{"compound": "ZrVSe2Te2", "system": "two-dimensional crystal, +1.6% in-plane biaxial strain", "method": "HSE06", "theoretical energy band gap [eV]": 0.0}
{"compound": "AlHf2TaO8", "space_group": "I-4", "method": "r2SCAN", "E_form [eV/atom]": -3.5}
{"compound": "Si3Sn", "space_group": "P-4m2", "method": "GFN1-xTB (tight binding)", "G_VRH [GPa]": 32.25, "Young's modulus E in the Hill approximation [GPa]": 85.32, "elastic stiffness coefficient c11 [GPa]": 126.4, "elastic stiffness coefficient c12 [GPa]": 46.11, "elastic stiffness coefficient c13 [GPa]": 65.28, "elastic stiffness coefficient c33 [GPa]": 117.2}
{"compound": "Mn2ZrTiO6", "space_group": "R3", "method": "PBE", "hole effective mass mh* harmonically averaged over directions [m_0]": 2.865, "max. atomic spin moment ms [Bohr magnetons]": 4.683}
{"compound": "Ge7Sn", "space_group": "P3m1", "system": "(0001)-plane biaxial strain: +1%", "measured": "Ge7Sn (alloy, Fd-3m): band gap = 0.49 eV (film, 4 K, photoluminescence peak)", "method": "HSE06", "theoretical energy band gap [eV]": 0.0}
{"compound": "2H delafossite copper indium oxide", "system": "(0001)-plane biaxial strain: -3%", "method": "PBEsol", "softest optical mode frequency at q = 0 (negative if unstable) [cm⁻¹]": 36.84}
{"compound": "rutile germania", "measured": "C44 = 161.5 GPa (rutile structure, 298 K), Poisson's ratio = 0.26 (tetragonal, isotropic average), longitudinal speed of sound = 8.56 km/s (rutile, 298 K), transverse speed of sound = 4.85 km/s (rutile, polycrystal), Debye temperature = 870 K (tetragonal)", "method": "MACE-MPA-0 (machine-learned potential)", "elastic stiffness coefficient c44 [GPa]": 138.6, "Poisson's ratio from the Hill-averaged bulk and shear moduli": 0.238, "longitudinal sound speed in the polycrystalline material [km s⁻¹]": 7.955, "transverse elastic wave velocity in the polycrystal [km s⁻¹]": 4.666, "Debye temperature from elastic wave velocities [K]": 721.4}
{"compound": "AlCu", "space_group": "R-3m", "system": "uniaxial strain ∥ [0001]: +0.5%", "measured": "unstrained AlCu (C2/m): volume = 14.03 Å³/atom (diffraction)", "method": "PBE", "cell volume per atom [Å3/atom]": 14}
{"compound": "c-boron nitride", "system": "uniaxial strain ∥ [110]: +1.2%", "measured": "unstrained BN (zinc blende (cubic), F-43m): highest zone-centre phonon = 1056 cm⁻¹ (Raman scattering)", "method": "r2SCAN", "remark": "without LO-TO splitting", "highest optical phonon frequency at Γ [cm⁻¹]": 1047}
{"compound": "CaYb", "space_group": "Pmmn", "system": "-1.5% uniaxial strain along [100]", "method": "PBEsol", "a-axis length [Å]": 3.736, "lattice constant b [Å]": 5.469, "c-axis lattice parameter [Å]": 15.14, "D_calc [g/cm³]": 4.576, "average nearest-neighbor distance [Å]": 3.736, "shortest bond length from Ca to its first coordination sphere [Å]": 3.736}
{"compound": "InAl3O6", "space_group": "R-3", "method": "PBEsol", "cell volume per atom [Å3/atom]": 10}
{"compound": "PtAuIn4", "space_group": "R-3m", "system": "(0001)-plane biaxial strain: +2.25%", "method": "PBE", "cell volume per atom [Å3/atom]": 24}
{"compound": "titanium orthosilicate", "space_group": "F-43m", "method": "PBEsol", "softest optical mode frequency at q = 0 (negative if unstable) [cm⁻¹]": 17.18, "mean electronic dielectric constant ε∞": 2.597, "mean long-wavelength refractive index": 1.612, "ne − no": 0.000}
{"compound": "WMoN2", "space_group": "Pmm2", "system": "uniaxial strain ∥ [100]: +2%", "method": "r2SCAN", "average band velocity magnitude at EF [10⁵ m/s]": 5.325, "E(ε) − E(0) [meV/atom]": 6.575, "uniaxial stress (tension positive) [GPa]": 10.38}
{"compound": "murashkoite (iron monophosphide)", "system": "shear strain of +3.38% between the [010] and [001] directions", "method": "PW91", "remark": "doubtful", "average DOS within approximately ±0.2 eV of the Fermi level [states/eV per atom]": 0.287}
{"compound": "Rb2CaHfSe4", "space_group": "C2/m", "system": "uniaxial strain ∥ [100]: +3.6%, transverse dimensions constant", "method": "GLLB-SC", "theoretical minimum direct band gap [eV]": 2.182}
{"compound": "GdGa2AlO6", "space_group": "R3", "method": "MACE-MPA-0 (machine-learned potential)", "elastic stiffness coefficient c44 [GPa]": 59.41, "Poisson's ratio from the Hill-averaged bulk and shear moduli": 0.325, "longitudinal sound speed in the polycrystalline material [km s⁻¹]": 6.261, "transverse elastic wave velocity in the polycrystal [km s⁻¹]": 3.190, "Debye temperature from elastic wave velocities [K]": 480.6}
{"compound": "α-germanium telluride", "method": "SCAN", "softest optical mode frequency at q = 0 (negative if unstable) [cm⁻¹]": 77.30}
{"compound": "potarite (PdHg)", "method": "PBE", "bulk modulus B0 [GPa]": 115}
{"compound": "WMo", "space_group": "Cmmm", "system": "+2% biaxial strain in the (100) plane", "method": "PBEsol", "remark": "without LO-TO splitting", "highest optical phonon frequency at Γ [cm⁻¹]": 227}
{"compound": "GeBi2Se2Te2", "space_group": "Imm2", "method": "HSE06", "theoretical energy band gap [eV]": 0.3}
{"compound": "Ca6SiGeN2", "space_group": "Fm-3m", "method": "MACE-MPA-0 (machine-learned potential)", "longitudinal sound speed in the polycrystalline material [km s⁻¹]": 5.867, "transverse elastic wave velocity in the polycrystal [km s⁻¹]": 3.490, "Debye temperature from elastic wave velocities [K]": 398.8}
{"compound": "TiNbO4", "space_group": "Pmn21", "system": "(100)-plane biaxial strain: -2.4%", "method": "SevenNet-l3i5 (machine-learned potential)", "cell volume per atom [Å3/atom]": 11}
{"compound": "CsCl-type LaIn", "measured": "a = 3.985 Å (CsCl type, 298 K)", "method": "PBEsol", "D_calc [g/cm³]": 7.131, "average nearest-neighbor distance [Å]": 3.373, "a-axis length [Å]": 3.895, "avg. NN distance at the In site (8 neighbors) [Å]": 3.373}
{"compound": "BaLaLi10", "space_group": "Pmmm", "method": "PET-MAD-S 1.6 (machine-learned potential)", "remark": "doubtful: it relaxed to a cell whose proportions differ from the given one's by over 8%", "softest optical mode frequency at q = 0 (negative if unstable) [cm⁻¹]": -30.92}
{"compound": "Sr2CaO3", "space_group": "P-3m1", "system": "(0001)-plane biaxial strain: +1.2%", "method": "revPBE+D3", "theoretical energy band gap [eV]": 3.4}
{"compound": "H2SO3", "space_group": "P1", "method": "rev-vdW-DF2", "theoretical energy band gap [eV]": 5.2}
{"compound": "cubic perovskite cesium germanium triiodide", "measured": "CsGeI3 (R3m): band gap = 1.6 eV", "method": "GW (G0W0@PBE)", "theoretical minimum direct band gap [eV]": 1.120}
{"compound": "PbBi", "space_group": "R-3m", "method": "PET-MAD-S 1.6 (machine-learned potential)", "E_form [eV/atom]": 0.1}
{"compound": "InGaSeTe", "space_group": "Ima2", "system": "+2% (001) biaxial strain, out-of-plane dimension fixed", "method": "MACE-MPA-0 (machine-learned potential)", "E(ε) − E(0) [meV/atom]": 4.394, "⟨σ∥⟩ (tension positive) [GPa]": 1.127}
{"compound": "Hg2ZnTe3", "space_group": "Imm2", "system": "uniaxial strain ∥ [100]: -0.75%", "method": "MACE-MPA-0 (machine-learned potential)", "E(ε) − E(0) [meV/atom]": 0.262, "uniaxial stress (tension positive) [GPa]": -0.325}
{"compound": "antifluorite dimagnesium carbide", "system": "uniaxial strain ∥ [001]: -3.6%", "method": "PET-MAD-S 1.6+D3(BJ) (machine-learned potential)", "E(ε) − E(0) [meV/atom]": 16.23, "uniaxial stress (tension positive) [GPa]": -11.41}